DFT results

formula; space group; system; method; remark; result; observed
tetragonal HfTiNi2Cu2Ga2; No. 115; neutral Ga_Ti defect, 32-atom cell, from the pure elements; PBEsol; -; formation energy 1.4 eV; -
MoNi3; P63/mmc; (10-10) surface, 8.7 Å film; HSE06; -; work function Φ 4.7 eV; -
monoclinic La3Ni4Ga2; No. 12; -; PET-OMat-S (machine-learned potential); -; atomic volume 20 Å³ per atom; volume = 19.89 Å³/atom (diffraction)
cubic AuZn; No. 198; (001) face, 7.5 Å film; HSE06; -; computed energy band gap 0.0 eV; bulk AuZn (CsCl type, Pm-3m): band gap = 0 eV (a metal, no gap)
cubic ZrPtZn2; No. 216; -; SevenNet-l3i5 (machine-learned potential); -; formation energy from the elements -0.6 eV per atom; -
tetragonal PH4I; No. 129; -; HSE06+D3; -; computed minimum direct band gap 4.890 eV; -
orthorhombic W3MoS2Te6; No. 25; neutral S_W defect (site 2 of 3), 48-atom cell, from the pure elements; r2SCAN+rVV10; -; formation energy 3.8 eV; -
tetragonal Hf3Ge2; No. 127; Ir_Ge defect, 1 in 12; LDA; -; DOS near EF (about ±0.4 eV) 0.714 states/eV per atom; -
orthorhombic Hf5ZrC2P2; No. 38; -; PET-OMAD-S (machine-learned potential); -; "polycrystalline shear wave velocity 3.039 km/s; Debye temperature from elastic constants 401.1 K"; -
tetragonal SmB2C2; No. 127; -; PBEsol+SOC; -; "DOS near EF (about ±0.2 eV) 1.465 states/eV per atom; largest single-site spin moment (m_max) 5.269 Bohr magnetons; highest atom-resolved orbital moment mL in absolute value 1.669 Bohr magnetons"; -
tetragonal CoNi2Cu2Al5; No. 99; Zn_Al defect (next to 6 Al, 4 Co and 4 Cu), 1 in 20; PBEsol; -; "DOS near EF (about ±0.4 eV) 0.361 states/eV per atom; spin polarization near the Fermi level 3.20 %; largest single-site spin moment (m_max) 0.396 Bohr magnetons"; -
tetragonal Zr5MoRh4; No. 123; (110) face, 9.3 Å film; HSE06; -; computed energy band gap 0.0 eV; -
chalcopyrite AIS; -; vanadium replacing Ag, 1 in 8; r2SCAN; doubtful: the moment doesn't fit the electron count, so bands are partly filled on this k-mesh; "total spin magnetic moment of the cell 3.277 Bohr magnetons; largest single-site spin moment (m_max) 2.567 Bohr magnetons"; -
monoclinic Ti2CoCu3Al2; No. 6; -; LDA; -; DOS near EF (about ±0.4 eV) 0.716 states/eV per atom; -
triclinic CaCrP2O7; No. 2; neutral V_Ca defect, 44-atom cell; HSE06; not the ground state; "mean outward NN displacement Δr around the defect 0.244 Å; maximum host-atom displacement 1.068 Å"; -
monoclinic palladium pyrophosphate; No. 15; Cu_Pd defect (site 2 of 2), 1 in 8; r2SCAN; -; "total spin magnetic moment of the cell 1 Bohr magnetons; largest single-site spin moment (m_max) 0.718 Bohr magnetons"; -
stannite-type copper zinc tin sulfide; -; W_Sn defect, 1 in 5; LDA; doubtful: it includes the strain energy of another functional's geometry; substitution energy 1.4 eV; -
rhombohedral Co2Al3; No. 166; (10-11) face, 7.1 Å film; HSE06; -; work function Φ 4.2 eV; -
monoclinic Zn3CdHgSeTe4; No. 6; -; PBEsol; -; formation energy from the elements -0.4 eV per atom; -
BaPdAs; P-6m2; (11-20) surface, 4.3 Å film; HSE06; doubtful: it includes the strain energy of another functional's geometry; surface energy per unit area 0.8 J m-2; -
monoclinic Mg4CdZnS6; No. 10; Al_Cd defect, 1 in 4; r2SCAN+rVV10; -; "computed widest band gap in the vicinity of the Fermi level 2.064 eV; computed electronic gap between occupied and empty levels 0.000 eV"; -
In3AlAs4; R-3m; Sn substituting for In (site 2 of 2), 1 in 12; r2SCAN; -; substitution energy 0.1 eV; -
Cr2GaC MAX phase; P63/mmc; -; r2SCAN; -; DOS near EF (about ±0.4 eV) 0.814 states/eV per atom; -
monoclinic SrCa3Sn4O12; No. 6; In_Sn defect (site 2 of 2), 1 in 8; vdW-DF2; doubtful: it includes the strain energy of another functional's geometry; substitution energy 1.9 eV; -
rhombohedral PtNiF2; No. 166; -; r2SCAN+rVV10; -; atomic volume 14 Å³ per atom; -
orthorhombic CaSn2Bi2; No. 63; -; PBEsol; -; incompressibility 44 GPa; -
tetragonal MgLaIrSi2; No. 119; -; N12; -; "c33 233.2 GPa; c44 101.7 GPa; Hill-averaged Poisson ratio 0.257; longitudinal wave speed cL in a polycrystal 5.582 km/s; polycrystalline shear wave velocity 3.192 km/s; Debye temperature from elastic constants 404.4 K"; -
Pt3O4; Pm-3n; -; SOGGA; -; atomic volume 12 Å³ per atom; -
CaAuAgIn; F-43m; -; optB88-vdW; doubtful: it includes the strain energy of another functional's geometry; formation energy from the elements -0.5 eV per atom; -
monoclinic Sn2Ge2Si3C; No. 6; -; PBEsol; -; formation energy from the elements 0.4 eV per atom; -
pyrite-type SnN2; -; -; WC; doubtful: it includes the strain energy of another functional's geometry; formation energy from the elements 0.1 eV per atom; -
Tl2CO3; C2/m; neutral O interstitial, 36-atom cell, from the pure elements; r2SCAN; -; formation energy 0.3 eV; -